Calculated properties

| formula | space group | system | observed | theory | remark | result |
|---|---|---|---|---|---|---|
| ordered TiW0.5Mo0.5Si2 | Pmm2 | - | - | DFT-PBEsol | - | density of states N(E) averaged over approximately EF ± 0.4 eV 0.460 states/eV per atom |
| ordered NiGe0.5Si0.5 | Pmc21 | - | - | DFT-r2SCAN | - | density of states N(E) averaged over approximately EF ± 0.2 eV 0.280 states/eV per atom |
| TlBiSeTe | R3m | neutral Te-on-Se antisite, 28-atom cell | - | DFT-HSE06 | - | calculated widest gap in the density of states around EF 0.580 eV; calculated HOMO-LUMO energy gap ΔEHL 0.580 eV |
| MgZn2O3 | Cm | indium incorporated on the zinc sublattice (In(Zn)) (site 1 of 4), 25% In substitution | MgZn2O3 (alloy, P63mc): band gap 3.99 eV (film, optical transmission) | DFT-r2SCAN | - | calculated widest gap in the density of states around EF 1.150 eV; calculated HOMO-LUMO energy gap ΔEHL 0.000 eV |
| Rb12IClBr10 | C2/m | - | - | DFT-r2SCAN | - | ρ_calc 3.871 g/cc; mean nearest-neighbor separation 3.533 Å; unit-cell parameter a 18.54 Å; unit-cell parameter b 8.285 Å; unit-cell edge length c 11.69 Å; β (conventional cell) 108.4 ° |
| ZrTiO4 | - | (100) film, about 10 Å thick, with Se for the outermost O | - | DFT-r2SCAN | - | electron affinity (EA) 4.75 eV |
| SiGe | P63mc | (10-10) surface, 10.2 Å film, hydrogen-capped | - | DFT-r2SCAN | - | distance between the slab's top and bottom atomic planes, not counting H 9.078 Å; shortest distance between non-H atoms 2.351 Å |
| MgAl2O4 (magnesium aluminum oxide) | R3m | mercury incorporated on the aluminum sublattice (Hg(Al)) (4-fold site), substituted fraction x = 1/8 | - | DFT-PBEsol | doubtful | substitutional energy 7.82 eV |
| Ga2AlAs3 | Pm | - | - | revPBE+D3(BJ) | - | hole effective mass (harmonic mean over directions) 0.135 m₀ |
| MgIn5 | - | (10-10) film, thickness ≈ 10 Å, indexed as {11-20} in the underlying hexagonal cell, Cd substituted for the outermost In | - | DFT-PBE | - | calculated energy gap 0.00 eV |
| InGaO3 | R-3 | (0001) surface, 14.3 Å film | - | PBE+D3(BJ) | - | VBM depth below vacuum 6.19 eV |
| InGaN2 | P3m1 | (11-20) surface, 5.0 Å film | - | RPBE | doubtful: it includes the strain energy of another functional's geometry | γ_surf 1.21 J m-2 |